Simulation summary

r²SCAN predicts that TaZn2 (Fd-3m, No. 227) has a density of states within about 0.2 eV of the Fermi level of 0.377 states/eV per atom, a shear modulus (Hill average) of 107.5 GPa, a Young's modulus (Hill average) of 266.1 GPa, an elastic constant C11 of 317.8 GPa, an elastic constant C12 of 95.17 GPa and an elastic constant C44 of 104.9 GPa. HSE gives SrIr2Si2 (I4/mmm, No. 139) (under uniaxial strain of +1.5% in the [100] direction) a calculated band gap of 0.00 eV. r2SCAN+D3(BJ) gives CS2 (Pa-3) (-0.8% biaxial strain in the (001) plane) a calculated smallest direct gap of 3.488 eV. LDA gives K3AsP2 (C2/c, No. 15) (under uniaxial strain of +1.6% in the [100] direction) a volume of 30.1 Å³ per atom. GGA-PBEsol gives AgCo4Ni3 (P3m1, No. 156) a transverse speed of sound in a polycrystal of 2.987 km/s and an elastic Debye temperature of 444.6 K. EAM (force field) predicts that CuAg5 (Cmmm) (+3% biaxial strain in the (001) plane) has an energy relative to the unstrained cell of 5.363 meV/atom and a mean in-plane stress, positive in tension of 1.552 GPa. r²SCAN predicts that C40 niobium disilicide (P6222, No. 180) (+1.5% (10-10) biaxial strain) has a volume of 14.9 Å³ per atom. In experiments on unstrained NbSi2 (P6222), the volume is 14.60 Å³/atom (diffraction). MACE-MPA-0 (machine-learned potential) gives CuNi5Mn2 (I4/mmm, No. 139) a volume of 11.6 Å³ per atom. rev-vdW-DF2 gives Ti2SnS3Se3 (P3m1, No. 156) a volume of 21.7 Å³ per atom. Stillinger-Weber (force field) gives Cd4S2SeTe (P3m1) an elastic constant C44 of 28.79 GPa, a Poisson's ratio (Hill average) of 0.260, a longitudinal speed of sound in a polycrystal of 4.156 km/s, a transverse speed of sound in a polycrystal of 2.367 km/s and an elastic Debye temperature of 259.1 K. TPSS gives SrZrTeO6 (P312, No. 149) a formation energy of -2.39 eV per atom. r2SCAN+D3(BJ) predicts that C6H4BCl3N2Se (C2/m, No. 12) (at 6 GPa) has a volume of 11.3 Å³ per atom. In experiments on C6H4BCl3N2Se (C2/m) at ambient pressure, the volume is 14.43 Å³/atom (296 K, diffraction). GGA-PBEsol predicts that Ba6Au3Sb2As (C2/c) has a volume of 32.1 Å³ per atom. r²SCAN gives Ni6CuAgGa4 (I4/mmm, No. 139) a density of states within about 0.4 eV of the Fermi level of 0.478 states/eV per atom, a shear modulus (Hill average) of 45.37 GPa, a Young's modulus (Hill average) of 125.0 GPa, an elastic constant C11 of 267.9 GPa, an elastic constant C12 of 79.08 GPa and an elastic constant C13 of 164.0 GPa. GGA-PBEsol predicts that ScTi3Co8 (R3m) has a density of states within about 0.4 eV of the Fermi level of 1.332 states/eV per atom. PET-OMat-S+D3(BJ) (machine-learned potential) predicts that wurtzite magnesium telluride (P63mc, No. 186) (under uniaxial strain of -3% in the [11-20] direction) has a volume of 32.7 Å³ per atom. Experimentally, unstrained MgTe (P63mc) has a volume of 32.42 Å³/atom (diffraction). LDA predicts that AuAg2S2 (C2/m, No. 12) (remark: doubtful: it includes the strain energy of another functional's geometry) has a formation energy of 0.01 eV per atom. GGA-PBEsol predicts that NiVO4 (P2/c, No. 13) has a volume of 9.1 Å³ per atom. GGA-PBEsol predicts that AgGaSe2O8 (C2/m) (remark: doubtful) has a hole mass (harmonic mean over directions) of 3.244 m_e. r²SCAN predicts that Cd2SnGeP3As (Cm) has a volume of 24.6 Å³ per atom. HSE predicts that Mn4SnC2As (P-6m2, No. 187) (remark: not the ground state; doubtful) has a formation energy of 0.23 eV per atom. GGA-PBEsol gives Ta2Mn3Al (Cmmm) (+2.4% biaxial strain in the (001) plane) a lattice constant a of 4.291 Å, a lattice constant b of 12.93 Å, a lattice constant c of 2.980 Å, a density of 11.12 g/cm³, a mean distance to the nearest neighbour of 2.592 Å and a shortest distance from Al to its first shell of neighbours of 2.612 Å. r²SCAN predicts that MgCu5 (P-62m, No. 189) has a density of states within about 0.2 eV of the Fermi level of 0.284 states/eV per atom. RPA@r2SCAN predicts that NiCuGaAl (F-43m, No. 216) has a formation energy of -0.32 eV per atom. GGA-PBEsol gives Cr2N (Pbcn) an elastic Debye temperature of 705.3 K. TM predicts that Ga5P4As (R-3m, No. 166) (remark: doubtful: it includes the strain energy of another functional's geometry) has a formation energy of -0.06 eV per atom. MACE-MPA-0 (machine-learned potential) predicts that MnFe8Pd2Ni (Pmm2) (+2.4% uniaxial strain along [001], other dimensions held) has an energy relative to the unstrained cell of 3.594 meV/atom and a uniaxial stress, positive in tension of 3.773 GPa. GGA-PBEsol predicts that Fe5Al6 (Immm, No. 71) (+1% (010) biaxial strain, out-of-plane dimension fixed) has a density of states within about 0.4 eV of the Fermi level of 0.890 states/eV per atom, a spin polarisation near the Fermi level of -40.55 %, a largest spin moment on one atom of 1.828 μB and a mean in-plane stress, positive in tension of 3.408 GPa. PBEsol+D3(BJ) predicts that Al2PAs (P-4m2, No. 115) has a lowest optical phonon at the zone centre (negative if imaginary) of 107.9 cm⁻¹. r2SCAN-L predicts that Pd5Ag (C2/m) (-2% biaxial strain in the (001) plane) has a density of states within about 0.2 eV of the Fermi level of 1.620 states/eV per atom. HSE gives In2GaAs3 (C2/m, No. 12) a calculated band gap of 0.00 eV. AM05 predicts that Ti3Co2Cu2 (I4/mmm, No. 139) has a net magnetic moment of 0.08 μB per atom.